When the (11-20) surface of CuAlTe2 (space group R-3m) (4.0 Å film) is calculated with PBEsol, the electron affinity is 3.34 eV.
We ran PBE+D3 on the zinc-blende gallium(III) phosphide (110) surface (space group F-43m) (11.7 Å slab) and found that its electron affinity is 3.99 eV. When the (110) surface of GaP (F-43m) is measured, the electron affinity is 3.74 eV ((110) face, photoemission ionisation energy less the band gap).